{"formula": "C14H4S12", "sg": "P-1", "case": "(010) in-plane biaxial strain of +2.4%", "xc": "r²SCAN+D3(BJ)-ATM", "average volume per atom [Å3/atom]": 15.9, "experiment": "unstrained C14H4S12 (P-1): volume = 15.67 Å³/atom (292 K, diffraction)"}